DFT results

[DFT (r2SCAN)] (001)-oriented cubic GaPt surface in P213, film thickness 9.9 Å: mean density of states in a window of roughly ±0.2 eV centred on E_F = 0.321 states/eV per atom
[PW91] (100)-oriented orthorhombic platinum silicide surface, film thickness 11.1 Å: work function = 5.01 eV [expt.: PtSi (Pnma): work function 5.4 eV (300 K)]
[DFT (PBEsol)] (111)-oriented L12 Ir3Sc surface in Pm-3m, film thickness 11.2 Å: surface energy σ = 2.34 J/m^2
[rev-vdW-DF2] monoclinic SnPI in Cm: calculated band-gap energy = 0.42 eV
[HSE06@PBE] (11-20)-oriented rhombohedral AlGaIn2O6 surface in R-3, film thickness 5.3 Å: calculated band-gap energy = 3.10 eV
[DFT (PBE)] AlPb in C2/m, (100) surface, 21.1 Å film (remark: doubtful: it includes the strain energy of another functional's geometry): surface energy σ = 0.37 J/m^2
[rVV10] orthorhombic TiHfMgSrO6 in Pmm2: average electron effective mass = 0.83 m₀
[r2SCAN+D3(BJ)] (100)-oriented orthorhombic HZO surface in Pmmn, film thickness 8.9 Å: VBM depth below vacuum = 5.34 eV
[PBE+D3(BJ)] rhombohedral Cd2AsBr in R3m, 2D sheet, 4-layer stack: mean NN distance = 2.645 Å, height difference Δz between the highest and lowest atoms = 25.27 Å, average layer-to-layer distance = 7.133 Å
[DFT (PBE)] trigonal VSc2N3 in P-3m1 (remark: without LO-TO splitting): highest optical phonon frequency at Γ = 614 1/cm
[MACE-MPA-0+D3(BJ) (machine-learned potential)] gamma-copper iodide, S substituting for I (S_I), 1 out of 16: ΔE_sub = -0.03 eV
[PBE+D3(BJ)] W3MoS3Se5 in P3m1, neutral S vacancy (site 2 of 3), 36-atom cell, from the pure elements: ΔE_f = 3.67 eV
[PET-OMat-S (machine-learned potential)] orthorhombic InAuAg2 in F222: mixing enthalpy with respect to I4/mmm Au3In and I4/mmm Ag3In = -31.20 meV atom⁻¹
[DFT (PBEsol)] Li2BaSrH6 in P4/mmm, O substituting for H (site 3 of 3), 8.33% O: calculated maximum bandgap in the neighbourhood of the Fermi energy = 1.825 eV, calculated E_gap (HOMO-LUMO) = 0.000 eV
[DFT (r2SCAN)] rhombohedral ZnK4P2 in R-3m: D_calc = 1.972 g/cm3, mean NN distance = 2.828 Å, lattice parameter along the a axis = 5.631 Å, c lattice constant = 26.10 Å, nearest-neighbor distance averaged over P atoms = 2.194 Å [expt.: a = 5.664, c = 26.101 Å (diffraction)]
[revPBE+D3(BJ)] (110)-oriented fluorite-type lanthanum dihydride surface, film thickness 5.9 Å: mean density of states in a window of roughly ±0.2 eV centred on E_F = 0.377 states/eV per atom